- Co₄Ir₃Ti (I4/mmm, No. 139), 9 GPa: r2SCAN (remark: doubtful: it relaxed to a cell whose proportions differ from the given one's by over 8%) net magnetic moment μ 1.13 Bohr magnetons per atom
- TiCo7 (Fm-3m), -0.75% biaxial strain in the (001) plane: MEAM (force field) cell volume per atom 11.4 Å^3/atom
- CuHgAlSe3 (Cm): SG4 enthalpy of formation -0.42 eV atom⁻¹
- Br₂Cl₄K₂Mn (I4/mmm, No. 139): PBEsol net magnetic moment μ 0.33 Bohr magnetons per atom
- C6H5IN2 (P-1): HSE06+D3(BJ) calculated direct band gap 2.259 eV, mh* (harmonic average over directions) 3.680 mₑ
- B2 strontium telluride, 3 GPa: HSE06 calculated direct band gap 0.944 eV, mh* (harmonic average over directions) 0.246 mₑ, median energy of optical excitations 5.364 eV [measured: SrTe (Fm-3m) at ambient pressure: smallest direct gap = 3.6 eV (optical spectroscopy)]
- AuO₇S₂Ta (Cmcm, No. 63): MACE-MPA-0+D3(BJ) (machine-learned potential) (remark: without LO-TO splitting) highest phonon wavenumber at q = 0 (without LO–TO splitting) 962 cm⁻¹
- As₄BeSi₂Sn (I4̄, No. 82): r2SCAN cell volume per atom 22.3 Å^3/atom
- As₂BaSb (C2/m, No. 12): r2SCAN distance from arsenic to the closest atom in its first coordination shell 2.470 Å, maximum first-shell bond length around arsenic 2.646 Å
- AsKSn (P6₃mc, No. 186), biaxial ε∥ = -1%, (101̄0) plane: r2SCAN calculated band gap 0.68 eV [measured: unstrained AsKSn (P63mc): optical gap = 0.65 eV (from a Tauc plot for an indirect gap, at an unstated temperature, by diffuse reflectance)]
- Al₃As₄In₃P₂ (P3m1, No. 156): PBEsol calculated direct band gap 0.523 eV
- HfSnS4 (C2/m): r²SCAN+D3(BJ) cell length a 13.36 Å, b-axis lattice constant 3.630 Å, lattice constant c 6.360 Å, mass per unit volume 5.162 g/cm3, mean nearest-neighbour (NN) spacing 2.541 Å, β (conventional cell) 117.4 degrees
- Ca₂O₆PtRu (C2/m, No. 12): vdW-DF-cx average DOS within approximately ±0.2 eV of the Fermi level 0.406 states/eV per atom, spin polarization near the Fermi level 10.11 %, maximum atom-resolved spin moment 0.928 Bohr magnetons
- CoPt₇ (I4/mmm, No. 139): r²SCAN-L (remark: not the ground state) average DOS within approximately ±0.4 eV of the Fermi level 1.174 states/eV per atom, maximum atom-resolved spin moment 2.164 Bohr magnetons
- Al₄CdP₄Te (R3m, No. 160): r2SCAN calculated direct band gap 1.322 eV
- C₆H₄N₂Se (P2₁/c, No. 14), 1.5 GPa: GW (G0W0@r²SCAN) calculated band gap 5.36 eV